K₄Li₂AlGaP₄ (I222), (001) biaxial strain, ε = -0.75%; GGA-PBEsol (remark: doubtful); direction-averaged hole mass mh (harmonic mean) 1.000 m0
Rh₃Co₅ (I-4m2); r²SCAN; magnetic moment per atom 1.61 μ_B/atom
Ca₂Ni₄AgAs₃ (P-4m2); PET-OMat-S (machine-learned potential); V/N 16.8 A^3/atom
MgPbSnTe₃ (P3m1); HSE; calculated lowest direct bandgap 0.949 eV
VRu8 (I4/mmm); r²SCAN; average DOS within approximately ±0.2 eV of the Fermi level 1.134 states/eV per atom
In₃RbNa₂BiAs (P3m1); PET-MAD-S 1.6 (machine-learned potential); lowest optical phonon frequency at Γ (imaginary shown as negative) 10.73 1/cm
tantalum(II) oxide (TaO) (I-4m2), same cell size and shape as VO; HSE; average DOS within approximately ±0.4 eV of the Fermi level 0.603 states/eV per atom
ScNiC2 (Amm2); GGA-PBEsol; average DOS within approximately ±0.2 eV of the Fermi level 0.359 states/eV per atom; mean Fermi velocity ⟨vF⟩ 3.063 10⁵ m/s; Voigt–Reuss–Hill shear modulus 105.0 GPa; Hill Young's modulus EH 265.0 GPa; Poisson's ratio (Hill) 0.263; longitudinal wave velocity of the polycrystalline aggregate 7.985 km s⁻¹
FeCo₂Ni₂Pt (Amm2), ordered, space group Amm2, 50% unlike pairs; GGA-PBEsol; formation energy from the elements -0.06 eV per atom
Re₃Ir (Pm-3m), (001) plane strained biaxially by +2%, remaining dimensions unchanged; HSE; average DOS within approximately ±0.2 eV of the Fermi level 0.521 states/eV per atom; mean Fermi velocity ⟨vF⟩ 7.536 10⁵ m/s; strain energy 29.34 meV per atom; average of the two in-plane principal stresses (tension taken as positive) 16.31 GPa
Ag₃Cu₂NiIn₂ (R3m), under an applied pressure of 10 GPa; GGA-PBEsol; calculated Eg 0.00 eV
ordered Si₀.₃₇₅Ge₀.₆₂₅ (R3m); GGA-PBEsol; V/N 21.7 A^3/atom
Ti₂NbMoSi₄ (Pmmm); LDA; calculated Eg 0.00 eV
NbW₂Al (I4/mmm); r²SCAN; average DOS within approximately ±0.4 eV of the Fermi level 0.854 states/eV per atom
delafossite copper indium oxide, shear strain of +1.5% between the [1-100] and [11-20] directions; HISS (remark: doubtful); direction-averaged hole mass mh (harmonic mean) 2.193 m0
BaLa2CaS5 (I4/mcm); PET-OMat-S (machine-learned potential); lowest optical phonon frequency at Γ (imaginary shown as negative) -40.43 1/cm
LaAuZnSb₂ (P3m1); GGA-PBEsol (remark: without LO-TO splitting); top zone-centre optical mode 180 1/cm
SnPd2SeS2 (C2/m); GGA-PBEsol (remark: without LO-TO splitting); top zone-centre optical mode 318 1/cm
NaBrF2 (R-3m), at 10 GPa; HSE; V/N 14.9 A^3/atom
Sr₂GeS₃ (C2/c); HSE (remark: doubtful); electron effective mass 0.65 m0
Nb₃MoRu₂ (P4/mmm), ε_[001] = +0.75%, uniaxial; MS0 (remark: doubtful: the k-mesh, or the interpolation on it, may be too coarse); average DOS within approximately ±0.2 eV of the Fermi level 0.702 states/eV per atom
strontium monoxide (SrO) (P6₃/mmc); rigid-ion Morse (force field); bulk modulus B 57 GPa; vs observed: SrO (NaCl type, Fm-3m): bulk modulus = 91 GPa (mean cation polyhedral modulus, equals crystal's by symmetry)
CaGeF6 (P-31c); SCAN; calculated lowest direct bandgap 7.195 eV
dicobalt boride (Co₂B) (I4/mcm), ε_[110] = +1%, uniaxial; GGA-PBEsol; a-axis length 4.918 Å; c lattice constant 4.169 Å; calculated density 8.479 g/cm³; mean nearest-neighbor separation 2.101 Å; shortest Co–neighbor distance in the first coordination shell 2.102 Å; distance from Co to its farthest first-shell neighbor 2.650 Å; vs observed: unstrained Co2B (I4/mcm): a = 5.014, c = 4.215 Å; unstrained Co2B (tetragonal, I4/mcm): density = 8.05 g/cm³